DFT results

We ran r2SCAN on Cu3AlGa2Te6 (space group P31m) and found that its density of states within about 0.4 eV of the Fermi level is 0.218 states/eV per atom, its shear modulus (Hill average) is 21.12 GPa, its Young's modulus (Hill average) is 55.74 GPa, its energy of mixing from CuGaTe2 and CuAlTe2 in the P3m1 structure is -0.266 meV/atom, its Poisson's ratio (Hill average) is 0.320 and its longitudinal speed of sound in a polycrystal is 3.762 km/s.
We ran r2SCAN+rVV10 on LaZnNiGe2 (space group I-4m2) and found that its volume is 18.0 Å³/atom.
When a neutral vacancy on the S sublattice in Mg2STe (space group R3m) (64-atom host supercell, chemical potentials taken from the elemental phases) is calculated with HSE06 (remark: doubtful: it includes the strain energy of another functional's geometry), the formation energy is 4.50 eV.
When a (100) slab of YAgSe2 (space group P-42_1m) (slab thickness = 9.9 Å) is calculated with PBEsol, the electron affinity is 4.63 eV.
We ran TM on an In dopant on a Ga site in Mg2Pt3Ga2 (space group R-3m) (1 out of 14) (remark: doubtful: it includes the strain energy of another functional's geometry) and found that its substitution energy is 0.61 eV.
We ran PBEsol+DMFT on the (11-20) surface of Co2Pd3Ni2 (space group R3m) (3.9 Å film) and found that its largest lasting moment of a d shell in the paramagnet is 1.865 μB and its largest instantaneous moment of a d shell is 1.984 μB.
When Zn3Ta2O8 (space group C2/c) is calculated with HSE06, the calculated widest gap near the Fermi level is 5.465 eV and the calculated gap between filled and empty levels is 5.465 eV. In experiments on it, the band gap is 4.5 eV (powder, UV-Vis diffuse reflectance).
When Cs2Cd2Br5Cl (space group I4/mmm) is calculated with PBEsol, the mean electron effective mass is 0.16 m_e.
We ran r2SCAN on a thin (100)-oriented layer of CrCo5 (thickness ≈ 7 Å, indexed as {110} in the underlying cubic cell) (remark: doubtful) and found that its density of states within about 0.2 eV of the Fermi level is 1.033 states/eV per atom, its spin polarisation near the Fermi level is -55.95 % and its largest spin moment on one atom is 2.750 μB.
When Si15Cl (space group Cm) (middle pair) is calculated with B3PW91, the calculated widest gap near the Fermi level is 0.514 eV.
We ran PBEsol on the (110) surface of Mn2Fe3Co2 (space group C2/m) (11.4 Å film) and found that its net magnetic moment is 1.83 μB/atom.
We ran PBEsol on LaYNiCu (space group Amm2) and found that its formation energy is -0.26 eV/atom.
When an Ag dopant on a Mo site (site 2 of 2) in Zn3Mo2O9 (space group P2_1/m) (1 out of 4) is calculated with HSE06, the calculated widest gap near the Fermi level is 2.654 eV, the calculated gap between filled and empty levels is 0.935 eV, the net spin moment of the cell is 1 μB and the largest spin moment on one atom is 0.572 μB.
We ran LDA on a sheet of GeGaSbSe (space group P3m1) (1 layer) and found that its ionization energy is 4.95 eV.
When Pd6Ge2S (space group P31m) is calculated with r2SCAN+SOC, the density of states within about 0.4 eV of the Fermi level is 0.385 states/eV per atom.
We ran HSE06 on chalcopyrite CuGaTe2 and found that its calculated widest gap near the Fermi level is 1.318 eV and its calculated gap between filled and empty levels is 1.318 eV. Experiment gives it a band gap of 1.2 eV.
When the (010) surface of La4RuAu (space group C2/c) (12.7 Å film) is calculated with r2SCAN, the surface energy is 0.62 J/m2.
When the (10-10) surface of BaPdO3 (space group P63mc) (14.7 Å film) is calculated with r2SCAN+D3(BJ), the electron affinity is 2.23 eV.
We ran LDA on Ag2Ga2Se3Te (space group C2) and found that its calculated gap between filled and empty levels is 0.156 eV and its calculated widest gap near the Fermi level is 0.261 eV.
When Y8CP3Se3 (space group R-3m) is calculated with HSE06, the density of states within about 0.4 eV of the Fermi level is 0.394 states/eV per atom.
We ran PBEsol on Ti8Al (space group I4/mmm) and found that its elastic constant C33 is 148.5 GPa, its elastic constant C44 is 80.32 GPa, its Poisson's ratio (Hill average) is 0.315, its longitudinal speed of sound in a polycrystal is 6.310 km/s, its transverse speed of sound in a polycrystal is 3.280 km/s and its elastic Debye temperature is 429.4 K.
When a two-dimensional (2D) nanosheet of VPtS2Se2 (space group C2/m) (2 ML) is calculated with HSE06+D3(BJ), the net magnetic moment is 0.18 μB/atom.
We ran PBEsol on a (100) slab of Ba4As2O (space group I4mm) (slab thickness = 12.6 Å) and found that its work function is 2.31 eV.
When a (110) slab of CrTiZrN3 (space group I4mm) (slab thickness = 6.5 Å) is calculated with r2SCAN, the net magnetic moment is 0.49 μB/atom.
We ran SevenNet-0 (machine-learned potential) on the (10-10) surface of YbCdSn (space group P-62m) (19.4 Å film) and found that its surface energy is 0.81 J/m2.
When GaAl3PSb3 (space group R3m) is calculated with PBEsol, the bulk modulus is 57 GPa.
We ran HSE06 on Cl substituting for F in SrY2F8 (space group P4/mmm) (1 in 24) and found that its lattice constant a is 5.416 Å, its lattice constant c is 5.943 Å, its mean distance from the doped site to its 8 nearest neighbours is 2.882 Å and its change in volume per atom is 1.988 %.
When the (001) surface of Ir2In5 (space group C2/c) (11.4 Å film) is calculated with r2SCAN+SOC (remark: doubtful: it includes the strain energy of another functional's geometry), the surface energy is 1.12 J/m2.
We ran r2SCAN on Mg2Pd5Ag4Au (space group Cm) and found that its density is 10.39 g/cm³, its mean distance to the nearest neighbour is 2.782 Å, its lattice constant a is 11.92 Å, its lattice constant b is 4.066 Å, its lattice constant c is 8.890 Å and its β of the conventional cell is 116.2 °.
When a (11-20) slab of CsHgInCl6 (space group P312) (slab thickness = 6.8 Å) is calculated with HSE06, the calculated band gap is 4.73 eV.
When Zr2TiSnO8 (space group C222) is calculated with PBEsol, the formation energy is -2.95 eV/atom.
We ran r2SCAN+rVV10 on the (110) surface of Ti5NiGa4 (space group P4/mmm) (7.8 Å film) and found that its work function is 4.15 eV.